Simulation summary

* platinum (Pm-3n, No. 223): r2SCAN volume 16 Å³ per atom [measured: Pt (Fm-3m): volume = 15.09 Å³/atom (diffraction)]
* Co3Ni2Ir (Amm2, No. 38): r2SCAN shear modulus 94 GPa, Young's modulus 250 GPa
* Pd2AuTl (100) (P4/mmm, No. 123): r2SCAN surface energy 1.1 J/m²
* Zn2InGaO5 (P63/mmc, No. 194): r2SCAN hole self-trapping energy 0.25 eV, depth of the self-trapped hole's level 0.65 eV
* copper(II) oxide (112) (P42/mmc, No. 131): r2SCAN+U+rVV10 surface energy 1.4 J/m²
* Mg2Ni3Pt (0001) (R-3m, No. 166): r2SCAN surface energy 1.7 J/m²
* LiGaSiTeS3 (P1, No. 1): the study of doping limits (r2SCAN, against HSE06's band edges) p-type doping limit above the valence-band top 1.20 eV, n-type doping limit below the conduction-band bottom 1.48 eV, lower doping limit 1.20 eV
* Ta5SbSe3 (Cm): r2SCAN+rVV10 density 12.33 g/cm³, energy above competing phases 78 meV/atom, cohesive energy 6.34 eV/atom, states at Fermi level 0.38 per eV per atom
* ZnHfN2 (Pna21, No. 33): HSE06 calculated band gap 3.7 eV
* Ni3O4 (Cmmm, No. 65): r2SCAN density 5.84 g/cm³, energy above competing phases 10 meV/atom, cohesive energy 4.73 eV/atom
* ScNiAs (P-62m): r2SCAN shear modulus 70 GPa, Young's modulus 179 GPa
* Ag5BiF8 (I-4m2, No. 119): HSE06 calculated least direct gap 3.53 eV
* Sr4Hf3Si(BO3)8 (P-1): r2SCAN+rVV10 density 5.00 g/cm³, cohesive energy 6.94 eV/atom
* Mg2Al6B2C5 (10-11) (R-3c, No. 167): r2SCAN (remark: may be polar) surface energy 1.6 J/m²
* calcium strontium orthosilicate (P21/c, No. 14): r2SCAN+U, at the ground state's structure estimated depth of Ce³⁺'s 5d level below the conduction band 0.92 eV
* Sc4HfN5 (I4/m), (001) surface: r2SCAN surface energy 1.5 J/m²
* Sc5HfN4 (001) (C2/m, No. 12): r2SCAN surface energy 1.8 J/m²
* MgSn4Se5 (R-3m, No. 166): r2SCAN+rVV10 net moment 0.0 μB per atom
* LiScRh4Ga2 (R-3m): r2SCAN volume 14 Å³ per atom
* manganese(II) arsenate (P21/c, No. 14): r2SCAN+U energy of formation -1.8 eV per atom [measured: Mn3(AsO4)2 (phase not stated): formation enthalpy = -2366.3 kJ/mol (single crystal, 298.15 K)]
* CdSc7In8Te16 (C2/m): r2SCAN+rVV10 bulk modulus 39 GPa
* CaCuO2 (P4/mmm): r2SCAN+U density 4.82 g/cm³, energy above competing phases 13 meV/atom
* Ta2Ru3Hg2 (I4/mmm): r2SCAN net moment 0.0 μB per atom
* MnV2F12 (R-3, No. 148): r2SCAN+U+rVV10 bulk modulus 23 GPa